Calculated properties

r2SCAN+U+rVV10 predicts that MnF$_{3}$·3H$_{2}$O in No. 14 has a volume of 9.2 Å³/atom. When it is measured, the volume is 9.82 Å³/atom (293 K, diffraction).
DFT (r2SCAN) gives YAu3Al2 in Cmmm a mean Bader basin volume (Y) of 16.1 Å³, a mean Bader basin volume (Au) of 25.3 Å³ and a mean Bader basin volume (Al) of 10.3 Å³.
DFT (r2SCAN) predicts that Fe2Pd6Cu in Fmmm has a resistivity times mean free path along worst axis of 12.6 ×10⁻¹⁶ Ω m² and a spin polarisation of current of 63 %.
DFT (r2SCAN) predicts that SrPt$_{5}$ in No. 191 has a colour CIELAB (L*) of 84, a colour CIELAB (a*) of -2, a colour CIELAB (b*) of 2 and a colour CIELAB (C*) of 3.
DFT (r2SCAN) predicts that ErAgGe in P-62m has a colour CIELAB (L*) of 74, a colour CIELAB (a*) of 0.00, a colour CIELAB (b*) of -1 and a colour CIELAB (C*) of 1.
DFT (r2SCAN) predicts that Cs$_{2}$RbBiF$_{6}$ in No. 225 has a mean Bader basin volume (Cs) of 40.2 Å³, a mean Bader basin volume (Rb) of 24.1 Å³, a mean Bader basin volume (Bi) of 17.1 Å³ and a mean Bader basin volume (F) of 19.0 Å³.
DFT (r2SCAN) gives Ge$_{2}$SiO$_{6}$ in No. 72 an electron density of states mass of 0.50 m_e, an effective density of conduction states at 300 K of 8.9e+18 per cm³, a distance to the next conduction band of 1.14 eV, a hole mass of 5.2 m_e, a hole density of states mass of 8.2 m_e and an effective density of valence states at 300 K of 5.9e+20 per cm³.
hybrid DFT (HSE06) gives RaSi$_{7}$P$_{10}$ in No. 1 a calculated least direct gap of 1.54 eV, a calculated band gap with spin-orbit coupling of 1.44 eV and a calculated least direct gap with spin-orbit coupling of 1.54 eV.
DFT (r2SCAN) gives MgCrRh$_{6}$ in No. 123 a volume of 13.9 Å³/atom.
DFT (r2SCAN) predicts that MnFe4Ir15 in P4/mmm has a mean Bader basin volume (Mn) of 8.9 Å³, a mean Bader basin volume (Fe) of 9.0 Å³ and a mean Bader basin volume (Ir) of 15.4 Å³.
DFT (r2SCAN) predicts that Ti3Ni12Zn in P4/mmm has a volume of 11.3 Å³/atom.
r2SCAN+rVV10 gives La4CoBiSb in Cmcm a wavelength (dip in reflectance) of 510 nm and a reflectance (dip in reflectance) of 38 %.
r2SCAN+rVV10 predicts that C$_{26}$H$_{34}$Cl$_{2}$N$_{6}$O$_{4}$ in No. 2 has a distance to the next valence band of 0.08 eV.
r2SCAN+U predicts that SrAgCoF$_{6}$ in No. 102 has an energy above hull of 59 meV/atom and a density of 4.38 g/cm³.
r2SCAN+U predicts that LiNiIrF6 in P42nm has an energy above hull of 19 meV/atom, a density of 6.15 g/cm³ and a formation energy with spin-orbit coupling of -2.203 eV/atom.
DFT (r2SCAN) gives Er$_{5}$Pt$_{2}$Bi in No. 140 a wavelength (dip in reflectance) of 490 nm and a reflectance (dip in reflectance) of 37 %.
r2SCAN+rVV10 gives HgHfSe2 in R3m an electron mass (in the ab plane) of 0.28 m_e and an electron mass (along c) of 1.1 m_e.
DFT (r2SCAN) gives ZrTaNb in No. 107 a mean Bader charge (Zr) of 0.88 e, a mean Bader charge (Ta) of -0.55 e and a mean Bader charge (Nb) of -0.33 e.
r2SCAN+rVV10 shifted to the HSE06 gap gives HgP$_{2}$ in No. 160 a refractive index at 589 nm (across c) of 3.40 and a refractive index at 589 nm (along c) of 3.33.
DFT (r2SCAN) predicts that Y$_{8}$P$_{4}$Se$_{3}$ in No. 12 has a mean Bader basin volume (Y) of 18.3 Å³, a mean Bader basin volume (P) of 31.7 Å³ and a mean Bader basin volume (Se) of 31.5 Å³.
r2SCAN+U gives Zn$_{2}$Co$_{3}$O$_{8}$ in No. 2 a shear modulus of 49.6 GPa, a Young's modulus of 135 GPa, a Poisson ratio of 0.36, a density of 5.68 g/cm³, a hydrostatic bulk modulus of 164 GPa and a universal anisotropy index of 5.8.
DFT (r2SCAN) gives CrTi$_{4}$Se$_{8}$ in No. 12 an elastic constant (C11) of 66.6 GPa, an elastic constant (C12) of 24.6 GPa, an elastic constant (C13) of 22.6 GPa, an elastic constant (C22) of 125 GPa, an elastic constant (C23) of 29.7 GPa and an elastic constant (C33) of 127 GPa.
r2SCAN+U predicts that Sr$_{4}$FeSbO$_{8}$ in No. 65 has a bulk over shear modulus of 1.84, a longitudinal sound speed of 6.22 km/s, a transverse sound speed of 3.49 km/s, a mean sound speed of 3.88 km/s, a Debye temperature of 478 K and a minimum lattice thermal conductivity of 1.3 W/(m K).
DFT (r2SCAN) predicts that KSCN in Pbcm has an energy of formation of -0.53 eV/atom. When it is measured, the formation enthalpy is -47 kcal/mol (298 K).